- SmOBr in P4/nmm: GGA-PBEsol magnetic moment 1.67 μB per atom
- Pb2Cd2S3Se in R-3m, +1.2% shear strain between [1-100] and [0001]: GGA-PBEsol lowest optical phonon at the zone centre (negative if imaginary) 46.66 cm⁻¹
- SnHg$_{2}$ZnTe$_{4}$ in P3m1: v2-sregTM calculated smallest direct gap 0.238 eV
- wurtzite aluminum antimonide in P6$_{3}$mc, +1.5% biaxial strain in the (0001) plane: GGA-PBEsol volume 29.8 Å³ per atom; vs experiment: unstrained AlSb (F-43m): volume = 28.86 Å³/atom (diffraction)
- Hf$_{6}$O in P$\bar{3}$1m, on the lattice of Ti6O: PET-OMAD-S (machine-learned potential) (remark: without LO-TO splitting) highest zone-center phonon 621 cm⁻¹
- Ba$_{4}$SrAu$_{2}$S$_{7}$O in Cm, -1.5% biaxial strain in the (100) plane: r²SCAN energy relative to the unstrained cell 2.188 meV/atom, mean in-plane stress, positive in tension -0.908 GPa
- MgCd$_{2}$STe$_{2}$ in Cm: r²SCAN calculated smallest direct gap 1.505 eV
- CuBi$_{2}$MnO$_{6}$ in C2/m: HSE (remark: not the ground state) volume 12.2 Å³ per atom